Calculated properties

* Ti2AgSn (P4/mmm): r²SCAN modulus of rigidity 62.4 GPa, elastic modulus 158 GPa, Poisson's ratio (μ) 0.27, ρ 7.35 g/cm^3, hydrostatic bulk modulus 113 GPa, universal elastic anisotropy (A_U) 0.65
* VAgAl₂ (P4/mmm): r²SCAN optical reflectivity R at 450 nm 48 %, optical reflectivity R at 550 nm 48 %, optical reflectivity R at 633 nm 54 %, optical reflectivity R at 650 nm 54 %
* Mo3AuN (Pm-3m): r²SCAN E_f -0.10 eV/atom
* Cu₂Zn₈Ga (C2/m): r²SCAN bare plasma frequency ω_pl 6.36 eV, Fermi velocity v_F (rms) 10.6 ×10⁵ m/s, electrical resistivity times electron MFP 13.7 ×10⁻¹⁶ Ω m², smallest intraband plasma frequency 6.08 eV, ħω_p (max) 6.59 eV, ρλ product along the best axis 13.3 ×10⁻¹⁶ Ω m²
* Tl₂Cu₂ThSe₄ (C2/m): r2SCAN+rVV10 E_f -0.92 eV/atom
* ZrVAt₆ (P3̄1m): r2SCAN+rVV10 energy offset ΔE to the next same-spin valence band 0.00 eV
* ScFeZn₄ (F4̄3m): r²SCAN average Bader volume per Sc atom 11.3 Å3, average Bader volume per Fe atom 16.6 Å3, average Bader volume per Zn atom 15.1 Å3
* LaEu2B2N4 (Immm): r²SCAN total magnetic moment per atom 0.00 μB/atom
* TiMo₂Ge₆ (C222): r²SCAN unscreened Drude plasma energy 2.02 eV, energy of the lowest-lying plasmon 19.66 eV, solar absorptance of an opaque sample 45 %, visible light transmission (VLT) through a 10 nm film 14 %, width of the hyperbolic region 0.00 eV, interband ε_2 averaged over 800–2500 nm 29
* PrGa (Cmcm): r²SCAN net magnetisation without the 4f contribution 0.26 μB per formula unit, magnetization excluding 4f moments 0.056 T, percent spin polarization at the Fermi level excluding 4f moments 42
* C₁₇H₁₂ClNO (P1̄): r2SCAN+rVV10 hole effective mass along a direction 10° from [110] 7.0 mₑ, hole effective mass at 19° from the c axis 14 mₑ, hole effective mass along a direction 29° from [11̄0] 23 mₑ
* La₃NiPt₂Sn₃ (P6̄2m): r²SCAN perceptual lightness L* 75, CIELAB a* 5, CIELAB b* 1, CIELAB chroma 5
* LaAg₂ (P6/mmm): r²SCAN bare plasma frequency ω_pl 4.75 eV, Fermi velocity v_F (rms) 5.32 ×10⁵ m/s, electrical resistivity times electron MFP 12.5 ×10⁻¹⁶ Ω m², smallest intraband plasma frequency 3.96 eV, ħω_p (max) 5.10 eV, ρλ product along the best axis 11.0 ×10⁻¹⁶ Ω m²
* C13H9CoNO5 (Imma): r2SCAN+rVV10 average Bader volume per N atom 9.3 Å3, average Bader volume per H atom 6.3 Å3, average Bader volume per Co atom 8.8 Å3, average Bader volume per C atom 10.4 Å3, average Bader volume per O atom 14.2 Å3
* MgPd₄Sb₂ (P4/mmm): r²SCAN density of states at the Fermi level 0.44 per eV per atom
* NiRhB (Fdd2): r²SCAN real part of the dielectric function at 633 nm -2.0, absorptive part ε_2 of the complex permittivity for 633 nm light 18
* Sr2CuHfS5 (Cmc21): r²SCAN (remark: metallic, and in good metals electrons carry most of the heat) bulk-to-shear modulus ratio 1.92, longitudinal sound velocity 4.36 km/s, v_t 2.42 km/s, mean sound speed 2.69 km/s, Debye temperature (Θ_D) 285 K, κ_ph,min 0.65 W/mK
* VSe₂O₆ (P4cc): r2SCAN+U average volume per atom 13.8 Å3/atom
* Ti₂IrZn (P4/mmm): r²SCAN interband ε_2 at 0.5 eV 16, interband ε_2 at 0.75 eV 24, interband ε_2 at 1 eV 35, interband ε_2 at 1.25 eV 30, interband ε_2 at 1.5 eV 37, interband ε_2 at 2 eV 25
* Cr3RhB3 (Cmcm): r²SCAN bare plasma frequency ω_pl 1.69 eV, Fermi velocity v_F (rms) 1.90 ×10⁵ m/s, electrical resistivity times electron MFP 35.5 ×10⁻¹⁶ Ω m², smallest intraband plasma frequency 0.94 eV, ħω_p (max) 2.35 eV, ρλ product along the best axis 20.6 ×10⁻¹⁶ Ω m²
* schmitterite (UTeO5) (Pbcm): r2SCAN+rVV10 Te 5p PDOS per atom integrated over occupied states 1.8, band center ε_5p − E_VBM of occupied Te states -4.10 eV, O 2p PDOS per atom integrated over occupied states 4.7, band center ε_2p − E_VBM of occupied O states -2.48 eV
* Cs2K3NaBr6 (C2/m): r2SCAN+SOC valence-band spin splitting 0.00 meV, VB spin-splitting coefficient α 0.00 eV Å, spin splitting Δ_CB 0.00 meV, conduction-band spin-splitting coefficient α 0.00 eV Å
* W (tungsten): r²SCAN bare plasma frequency ω_pl 7.46 eV, Fermi velocity v_F (rms) 9.54 ×10⁵ m/s, electrical resistivity times electron MFP 8.98 ×10⁻¹⁶ Ω m²; vs lab value: plasma energy 6.4 eV; W (Im-3m): product of resistivity and mean free path 10.1 10⁻¹⁶ Ω m² (film, by Fuchs' model, Fuchs-Sondheimer fit of resistivity against thickness)
* Nb3Mo2Rh (P4/mmm): r²SCAN average Bader charge of Nb 0.79 e, average Bader charge of Mo -0.58 e, average Bader charge of Rh -1.21 e